Calculated properties

According to GGA-PBE, a (100)-oriented surface of ε-Au3In (film thickness 7.1 Å) has a N(E) within ~0.2 eV of EF of 0.429 states/eV per atom.
At the GGA-PBE level, substitutional La on the Sr site (La(Sr)) in C3HfN6Sr (space group R3, rhombohedral) (1 out of 4) shows a total spin moment ms of the cell of 1 μB and a highest spin moment of any atom of 0.155 μB.
According to EAM (force field), a (100)-oriented surface of Fe3Ni2 (space group C2/m, monoclinic) (film thickness 5.8 Å) has a surface energy per unit area of 1.94 J/m².
At the PBE+D3(BJ) level, substitutional Te on the I site (Te(I)) (site 2 of 2) in Br3I3Ru2 (space group Amm2, orthorhombic) (16.7% Te doping) shows a N(E) within ~0.4 eV of EF of 0.686 states/eV per atom.
At the GGA-PBE level, P substituting for As in CdZnAs4 (space group F222) (1 in 16) shows a ΔE_sub of -0.03 eV.
At the HSE06 level, GeSi (space group Cmc21, orthorhombic) shows a calculated band-gap energy of 0.99 eV. As measured, Si0.5Ge0.5 (alloy, amorphous) has an optical gap of 1.45 eV (film, hydrogenated a-Si,Ge:H, about 50 at.% Ge, glow discharge, Tauc plot).
At the PET-OMAD-S (machine-learned potential) level, GeSi4Sn3 (space group P2, monoclinic) shows an incompressibility of 62 GPa.
At the LAK level, substitutional Sn on the Al site (Sn(Al)) (site 1 of 3) in Al3GaO6 (space group R3, rhombohedral) (1 out of 12) (remark: doubtful: it includes the strain energy of another functional's geometry) shows a ΔE_sub of 7.10 eV.
At the HSE06@PBE level, a (010)-oriented surface of scotlandite (lead sulphite) (film thickness 10.6 Å) shows a calculated minimum direct band gap of 4.238 eV.
At the GGA-PBE level, a (100)-oriented surface of Hf3O8W (space group Cmmm, orthorhombic) (film thickness 3.4 Å) shows a work function Φ of 6.32 eV.
At the GGA-PBE level, GaInO3 (space group R-3, rhombohedral) shows a cell volume per atom of 11.6 Å³/atom. As measured, GaInO3 (P63/mmc) has a volume of 11.42 Å³/atom (diffraction).
At the GGA-PBEsol level, a (001)-oriented surface of monoclinic zinc tungsten oxide (film thickness 5.0 Å) (remark: doubtful: it includes the strain energy of another functional's geometry) shows a surface energy per unit area of 0.81 J/m².
According to r²SCAN, a (001)-oriented surface of CoFe (space group Imma, orthorhombic) (film thickness 7.9 Å) has a net spin moment of 2.32 Bohr magnetons per atom.
According to GGA-PBEsol, a neutral Si vacancy (Vac(Si)) (site 1 of 2) in C2SiV (space group P3m1, trigonal) (32-site supercell) (remark: doubtful: the average over energy may be far from the value at the Fermi level itself, and can even change the other way) has a N(E) within ~0.4 eV of EF of 0.508 states/eV per atom.
At the r²SCAN+rVV10 level, P substituting for Te in CrSiTe3 (space group R-3) (1 in 18) shows a total spin moment ms of the cell of 17 μB and a highest spin moment of any atom of 3.130 μB.
At the PBE+D4 level, substitutional O on the P site (O(P)) (site 1 of 2) in In3P2Sb (space group P3m1, trigonal) (1 out of 8) (remark: doubtful: it includes the strain energy of another functional's geometry) shows a ΔE_sub of -1.00 eV.